CaNiCN, (100) film, about 9 Å thick (on the ordered crystal's own axes), with Pb for the outermost Ca by DFT (PBEsol) -> mean distance to the nearest neighbour 1.739 Å, height between the outermost atoms 10.32 Å, distance from a replaced site to the nearest atom of the rest of the film 2.694 Å
Nb5Al3 intermetallic (#140), (101) face, t_film = 11.3 Å by vdW-DF3-opt2 -> density of states within about 0.2 eV of the Fermi level 0.923 states/eV per atom
radium telluride RaTe, (110) film, approx. thickness 13 Å, Cd instead of the outermost Ra by DFT (PBEsol) -> work function 5.52 eV
Ti5In2Bi intermetallic (#139), Tl replacing In, on 1 of 8 sublattice sites by DFT (PBEsol) -> substitution energy 0.51 eV
Sr2GeO4 (#14), B replacing Ge, on 1 of 4 sublattice sites by LC-ωPBE (remark: doubtful) -> computed widest gap near the Fermi level 8.304 eV
HfZrMoRh (P4mm), neutral Hf vacancy, 32-atom cell, from the pure elements by PET-OMAD-S (machine-learned potential) -> defect formation energy 4.24 eV
magnesium bismuth nitride Mg6Bi2N (#225), (111) face, t_film = 5.2 Å by DFT (PBEsol) (remark: doubtful) -> work function 3.89 eV
cesium mercury gallium selenide CsHg2GaSe4 (#23), (010) face, t_film = 12.4 Å by r2SCAN meta-GGA -> surface energy 0.13 J/m²
Ca3PtZn3 intermetallic (#2), Cu replacing Pt, on 1 of 4 sublattice sites by r2SCAN meta-GGA -> substitution energy 1.99 eV
HfPt3Pd4 (C2/m), Ti substituting for Hf, 1 in 4 by DFT (PBEsol) (remark: doubtful: it relaxed to a cell whose proportions differ from the given one's by over 8%) -> density of states within about 0.4 eV of the Fermi level 0.845 states/eV per atom
ilmenite-type SnZnO3 (#148), Sc replacing Sn, x_Sc = 25% by r2SCAN meta-GGA -> computed widest gap near the Fermi level 2.527 eV, computed gap between filled and empty levels 0.000 eV [experiment: undoped SnZnO3 (R-3): band gap = 3.7 eV (powder, optical absorption)]
gold oxide AuO (#14), (110) face, t_film = 7.8 Å by DFT (PBEsol) -> surface energy 1.04 J/m²
lithium thallium manganese bromide Li2TlMnBr6 (#2) by r2SCAN meta-GGA -> largest spin moment on one atom 3.939 μB
Ca4PdAu3Al4Ge4 (R3m) by r2SCAN meta-GGA -> density of states within about 0.4 eV of the Fermi level 0.243 states/eV per atom
Ba2PtPd intermetallic (#11) by SG4 -> volume 28.4 Å³ per atom
wurtzite-stannite ZnCu2GeS4, Ir replacing Ge, on 1 of 4 sublattice sites by BLYP (remark: doubtful: the moment doesn't fit the electron count, so bands are partly filled on this k-mesh) -> net spin moment of the cell 0.631 μB, largest spin moment on one atom 0.259 μB
Pd6CoAl2 intermetallic (#69) by PBEsol+DMFT -> largest lasting moment of a d shell in the paramagnet 1.889 μB, largest instantaneous moment of a d shell 1.981 μB
FrLuSe2 (R-3m), (11-20) surface, 10.3 Å film by HSE06 hybrid DFT -> ionization potential 4.37 eV
ScZrIrAg intermetallic (#216), neutral Ag on the Zr site, 32-atom supercell by optB88-vdW -> density of states within about 0.4 eV of the Fermi level 0.714 states/eV per atom
LuSeO3F (P21/m) by SevenNet-l3i5 (machine-learned potential) -> volume 16.2 Å³ per atom
Sc4GeSe3 (#139), neutral interstitial N, 32-atom supercell, referenced to the pure elements by PET-OMAD-S (machine-learned potential) -> defect formation energy 0.16 eV
Ni4Ti4Ge3Si5 (#6), Mn replacing Ni (site 1 of 4), on 1 of 8 sublattice sites by DFT (PBEsol) -> density of states within about 0.4 eV of the Fermi level 0.674 states/eV per atom
Pt2B (Pnnm), (010) surface, 5.6 Å film by DFT (PBEsol) -> work function 5.17 eV
D019 WCo3 (P63/mmc), Mg substituting for Co, 1 in 18 by r²SCAN+rVV10 -> density of states within about 0.4 eV of the Fermi level 0.627 states/eV per atom, spin polarisation near the Fermi level 1.01 %, net spin moment of the cell 7.556 μB, largest spin moment on one atom 1.003 μB